{"compound": "RhSbF8", "space_group": "C2/m", "system": "(001) surface", "method": "r²SCAN+rVV10", "specific surface energy [J m⁻²]": 0.06}
{"compound": "TlSbO2", "space_group": "C2/c, no. 15", "system": "(010) face", "method": "band alignment in G0W0 (on r²SCAN's bands)", "ionisation energy of the most stable surface (G₀W₀) [eV]": 5.45, "E_vac − E_CBM (G_0W_0) [eV]": 3.13}
{"compound": "InPO4", "space_group": "I4_1/amd, no. 141", "experiment": "InPO4 (Cmcm): volume = 11.75 Å³/atom (diffraction)", "method": "DFT-r2SCAN", "volume per atom [Å3/atom]": 11.0}
{"compound": "HgAlP3O9", "space_group": "P-6c2, no. 188", "method": "DFT-r2SCAN", "hole self-trapping energy [eV]": 0.51, "STH level depth [eV]": 1.16}
{"compound": "LuBi(PO4)2", "space_group": "I-4m2, no. 119", "method": "DFT-HSE06", "calculated smallest direct gap [eV]": 6.25}
{"compound": "ZnTe–CdTe alloy (40% CdTe) doped with Li to 10^17.25 cm⁻³ and grown at 620 °C at anion share 1", "method": "HSE (33% exact exchange) defect energies in mass action", "remark": "in holes, at the solubility limit", "log₁₀ of the upper limit on doping in cm⁻³": 18.87}
{"compound": "gallium-doped germanium with a dopant concentration of 10^19.92 cm⁻³, grown at 900 °C under a hydrogen partial pressure of 10^−1 bar and subsequently annealed at 300 °C", "method": "VASP (PBEsol with hybrid band edges)", "remark": "in holes, at the solubility limit", "log₁₀ of the upper limit on doping in cm⁻³": 20.67}
{"compound": "GaN: GaN with 1 C, 1 Mg and 1 H added, and 1 Ga and 1 N removed, in charge state −1, structure 3d1ae9", "method": "Our DFT code (PBEsol)", "energy relative to the initial configuration [eV]": -0.47}